First-principles data

Calculations on BiNO2F6 [Cmmm, orthorhombic] (P = 3 GPa) with HSE06+D3 yield a computed smallest direct gap of 5.259 eV.

With LDA, we obtain for ordered In1.5Ga0.5O3 [R3, rhombohedral] a computed smallest direct gap of 1.469 eV.

With PBEsol, we obtain for Au3PS4 [Pmn21, orthorhombic] (remark: doubtful: it relaxed to a cell whose proportions differ from the given one's by over 8%) a computed smallest direct gap of 1.058 eV.

Calculations on Br3F [Cmc21, orthorhombic] (P = 2 GPa) with HSE06+D3 yield a computed smallest direct gap of 2.987 eV.

Calculations on 8H-SiC with HSE06 yield a computed smallest direct gap of 3.851 eV. In the lab, SiC (cubic, F-43m) shows a smallest direct gap of 6.0 eV (300 K).

With HSE06, we obtain for BeZn4S3Te2 [R3m, rhombohedral] (+2% (10-10) biaxial strain) a computed smallest direct gap of 1.127 eV, an energy relative to the unstrained cell of 6.217 meV/atom and a mean in-plane stress, positive in tension of 2.207 GPa.

With PBEsol, we obtain for CaF2 [Fm-3m, cubic] (+3% biaxial (110) strain at constant perpendicular cell length) a computed smallest direct gap of 7.107 eV. As measured, unstrained CaF2 (fluorite, Fm-3m) has a smallest direct gap of 11.7 eV (single crystal, Γ15-Γ1 interband transition, above exciton peak, reflection spectra).

Calculations on tetragonal SrMoO4 (+3% (100) biaxial strain) with PBEsol yield a computed smallest direct gap of 3.682 eV.

Calculations on Au2In2Se3S [Pm, monoclinic] with LDA (VWN) yield a computed smallest direct gap of 1.786 eV.

Calculations on InScO3 [Imma] with GW (G0W0 from r2SCAN) yield a computed smallest direct gap of 2.844 eV.

Calculations on LiC2HO2 [P-1, triclinic] (+3% [100] uniaxial strain) with optB86b-vdW yield a computed smallest direct gap of 3.276 eV.

Calculations on InTe [R-3m, rhombohedral] with HSE06+D3(BJ) yield a computed smallest direct gap of 0.921 eV. Experimentally, InTe (I4/mcm) has a band gap of 0.22 eV (polycrystal, optical absorption).

Calculations on ordered Sn0.25Si0.75 [Pmmn, orthorhombic] (uniaxial ε_[010] = -4.5%, ε⊥ = 0) with CAM-B3LYP yield a computed smallest direct gap of 3.477 eV.

With OFR2, we obtain for RbNaMg2As2 [P4mm, tetragonal] (fixed KNaMg2As2 cell) a computed smallest direct gap of 1.343 eV.

With DD-r2SCANH, we obtain for Ag2HfI6 [R-3, rhombohedral] (fixed Na2HfI6 cell) a computed smallest direct gap of 3.087 eV.

Calculations on stannite Cu2ZnGeTe4 (-0.75% [100] uniaxial strain) with HISS yield a computed smallest direct gap of 0.925 eV, an energy relative to the unstrained cell of 0.230 meV/atom and a uniaxial stress, positive in tension of -0.359 GPa.

With r2SCANh, we obtain for RbPbSbCl6 [P312, trigonal] (P = 0.5 GPa) a computed smallest direct gap of 3.845 eV.

With HSE06, we obtain for RbTlGe2Cl6 [R3, rhombohedral] a computed smallest direct gap of 4.338 eV, a hole mass (harmonic mean over directions) of 0.871 m_e, a shear modulus (Hill average) of 1.72 GPa, a Young's modulus (Hill average) of 4.25 GPa, an elastic constant C11 of 7.07 GPa and an elastic constant C12 of 3.29 GPa.

Calculations on MgZnPbSnS4 [P2/m, monoclinic] (uniaxial ε_[010] = +2.4%, ε⊥ = 0) with SCAN0 yield a computed smallest direct gap of 1.511 eV.

With HSEsol, we obtain for Hf2N2S [P-3m1, trigonal] (P = 4 GPa) a computed smallest direct gap of 2.909 eV.

With DD-RSH-CAM, we obtain for tetragonal ZrO2 (P = 20 GPa) a computed smallest direct gap of 6.794 eV. As measured, ZrO2 (tetragonal, P42/nmc) has a smallest direct gap of 5.87 eV (film, nanostructure, 5 nm layers in Al2O3 nanolaminate, Al2O3 absorption subtracted, optical transmission and reflection).

Calculations on Al2S2ClBr [Cm, monoclinic] (+1.2% (010) biaxial strain) with HISS yield a computed smallest direct gap of 5.033 eV.

With HSE06, we obtain for MgCdS2 [P3m1] (-3% uniaxial strain along [1-100], other dimensions held) a computed smallest direct gap of 2.872 eV.

With TPSSh, we obtain for LiSr2CuBi2 [P-6m2] a computed smallest direct gap of 0.279 eV.